r2SCAN gives Fr2Li3I2Br3 (space group C2/m) a V/N of 35.7 Å^3/atom.
r2SCAN predicts that NaCa2BiO (space group P4/mmm) has a V/N of 21.8 Å^3/atom.
r2SCAN gives Cd2HgZnSe4 (space group P3m1) a V/N of 27.4 Å^3/atom.
PBEsol predicts that LaZn5P (space group P4/mmm) has a V/N of 19.3 Å^3/atom.
LDA predicts that Ba2AlNbO6 (space group Fm-3m) has a V/N of 12.3 Å^3/atom.
Experimentally, CaZnSn (P63mc) has a volume of 23.86 Å³/atom (diffraction). HSE06 predicts that CaZnSn (space group C2/m) has a V/N of 24.4 Å^3/atom.
PBEsol predicts that ordered AlP0.5As0.5 (space group P-4m2) (-1.2% uniaxial strain parallel to [001]) has a V/N of 21.5 Å^3/atom.
OFR2 predicts that Nb3Rh2Pt (space group P4/mmm) has a V/N of 15.6 Å^3/atom.
PBEsol predicts that CuAlTe2 (space group I-42d) (-3% biaxial strain in the (100) plane) has a V/N of 26.1 Å^3/atom.
PET-OMat-S (machine-learned potential) gives La2STeH2 (space group P-3m1) a V/N of 20.4 Å^3/atom.
LAK predicts that PbGe8Si3 (space group P3m1) has a V/N of 24.7 Å^3/atom.
PBEsol predicts that ZrTiO4 (space group C2) (-1.5% biaxial strain in the (001) plane) has a V/N of 12.7 Å^3/atom.
In the lab, unstrained Cu2ZnSnS4 (I-4) shows a volume of 20.02 Å³/atom (293 K, diffraction). N12 gives Cu2ZnSnS4 (space group I-42m) (+1.5% uniaxial strain along [100]) a V/N of 19.5 Å^3/atom.
PET-MAD-S 1.6 (machine-learned potential) predicts that Ba2Li3Ge (space group R-3m) (remark: doubtful: it relaxed to a cell whose proportions differ from the given one's by over 8%) has a V/N of 29.0 Å^3/atom.
HSE06 gives ordered Cd0.2Zn0.8O (space group R3m) a V/N of 12.7 Å^3/atom.
rev-vdW-DF2 gives La4TeSe3At4 (space group Cm) a V/N of 40.8 Å^3/atom.
HSE06 gives ordered Ga0.25In0.75As0.75Sb0.25 (space group Cm) a V/N of 28.6 Å^3/atom.
HSE06 predicts that ordered MgS0.5Se0.25Te0.25 (space group Amm2) has a V/N of 26.1 Å^3/atom.
AM05 predicts that SnNbGe2 (space group Pmc2_1) has a V/N of 19.2 Å^3/atom.
r2SCAN gives ordered CaGa2Se1.5S2.5 (space group Pm) a V/N of 23.4 Å^3/atom.
HSE06 gives Ti3Cu2 (space group I4/mmm) a V/N of 14.9 Å^3/atom.
HSEsol predicts that CaTaO3 (space group Imma) has a V/N of 12.0 Å^3/atom.
PET-OMat-S+D3(BJ) (machine-learned potential) gives GaAl2N3 (space group P4/nmm) (biaxial ε_∥ = -2.4%, (110) plane) a V/N of 8.4 Å^3/atom.
r2SCAN predicts that SrAgZn2In (space group Imm2) has a V/N of 22.7 Å^3/atom.
r2SCAN gives ordered CsK0.5Rb0.5AuP (space group Pm) (at 4 GPa) a V/N of 28.4 Å^3/atom.
HISS gives InB3Sb2As2 (space group Amm2) a V/N of 19.1 Å^3/atom.
PBEsol predicts that AcAgOSe (space group P4/nmm) has a V/N of 20.4 Å^3/atom.
PBEsol predicts that TaNi6In (space group P-6m2) has a V/N of 12.1 Å^3/atom.
Measurements on GaAs (F-43m) find a volume of 22.59 Å³/atom (diffraction). PET-OMat-S (machine-learned potential) gives WZ GaAs a V/N of 23.8 Å^3/atom.
MACE-MPA-0 (machine-learned potential) predicts that ReRh2 (space group Immm) has a V/N of 14.3 Å^3/atom.
optB88-vdW predicts that Hf4PbGe (space group I422) has a V/N of 21.4 Å^3/atom.
r2SCAN+D3(BJ) gives Ag2N2C2SO (space group Pm) a V/N of 16.4 Å^3/atom.